Mo2 S1 Se1 Te2 [P-6m2, hexagonal], P-6m2-type order, 14% pairs of dissimilar atoms | rev-vdW-DF2 | volume 22.2 Å^3/atom
Cu3 Pt2 [P63/mmc, hexagonal] | PBE (remark: doubtful: the cell is unstable against strain in DFT) | C11 101.0 GPa | C12 136.5 GPa | C13 121.8 GPa | C33 231.2 GPa | C44 42.86 GPa
Ag7 Cu5 Sb1 Sn3 [Pmm2, orthorhombic], +1.12% [001]/[010] shear strain | LDA | DOS within ~0.4 eV of EF 0.265 states/eV per atom
Hf1 S2 Ta1 Te2, sheet | PBEsol | work function φ 4.66 eV
Co2 Fe1 Ni3 [C2/m, monoclinic], P = 10 GPa | PET-OMat-S (machine-learned potential) | volume 10.3 Å^3/atom
wolframite-type ScTaO4 | SCAN (remark: doubtful: it includes the strain energy of another functional's geometry) | structural energy difference relative to the P-4m2 form -152.0 meV per atom
α-GaAsO4 [P3121], +1% biaxial strain in the (0001) plane | SevenNet-l3i5 (machine-learned potential) | strain-induced change in total energy 0.517 meV per atom | half-trace of the in-plane stress tensor (compression negative) 0.558 GPa
Cr1 Hf3 N7 Nb3 [Cm, monoclinic], (010) biaxial strain, ε = -0.75% | LDA | maximum first-shell bond length around chromium 2.197 Å | (010) out-of-plane strain 0.541 %
Hg1 Mg2 S2 Se1 [P3m1, trigonal] | LDA | E_f -0.95 eV/atom
Al1 Ba2 Nb1 O6 [P4/mmm, tetragonal] | r2SCAN | E_f -3.15 eV/atom
Ga1 P1, sheet | PW91 | calculated direct band gap 1.871 eV
Cd1 Hg1 S1 Te1 [P3m1, trigonal] | HSE06 | calculated band gap 0.00 eV
Cd4 Hf1 O8 Sn1 [P2/m, monoclinic] | PBEsol | conduction-band effective mass 0.16 mₑ
Co8SiGe3 [Imm2], at 16 GPa | PBEsol | a 3.854 Å | cell parameter along the b axis 9.587 Å | unit-cell edge length c 6.674 Å | calculated density 9.663 g/cm³ | mean nearest-neighbour distance 2.272 Å | smallest first-neighbour distance of germanium 2.225 Å
B4 C4 Ca1 Ti1 [P4/m, tetragonal], (001) biaxial strain, ε = -1% | LDA | DOS within ~0.2 eV of EF 0.135 states/eV per atom
Al1 N1 [Fm-3m, cubic], (001) biaxial strain, ε = -1% | MEAM (force field) (remark: without LO-TO splitting) | maximum zone-center phonon frequency (no LO-TO splitting) 506 cm-1; vs experimental value: Al1 N1 (F-43m): highest zone-centre phonon = 646 cm⁻¹ (film, infrared spectroscopic ellipsometry)
ordered In1.5Al0.5O3 [R3, rhombohedral], R3-type order, 50% pairs of dissimilar atoms | PBE | volume 12.0 Å^3/atom
2H-SiC [P63mc, hexagonal], starting prototype: wurtzite | PBE | calculated direct band gap 3.968 eV; vs experimental value: SiC (3C, F-43m): smallest direct gap = 6.0 eV (298 K)
Mg3 Ru2 [P4132, cubic] | PBEsol | DOS within ~0.4 eV of EF 0.507 states/eV per atom
Cd1 Mg1 Te4 Zn2 [Pmm2, orthorhombic], ε = +4.5% along [010], all other strain components zero | MACE-MPA-0 (machine-learned potential) | strain-induced change in total energy 12.06 meV per atom | σ (uniaxial, tension positive) 2.509 GPa
O5 S1 Ti1 [Pnma, orthorhombic], (001) biaxial strain, ε = +1.6% | PBEsol | strain-induced change in total energy 3.527 meV per atom | half-trace of the in-plane stress tensor (compression negative) 2.838 GPa
ordered In0.75Ga0.25Bi [Cm, monoclinic] | PBE | mean distance d_avg of the 4 nearest atoms from the Bi site 2.926 Å
Al1 Ga1 In1 Sb3 [Pmm2, orthorhombic] | SCAN (remark: doubtful: the gap is so narrow that the bands may be inverted) | conduction-band effective mass 0.02 mₑ
Hf1 Pt3 Si4 [Pm, monoclinic] | PBE | volume 16.4 Å^3/atom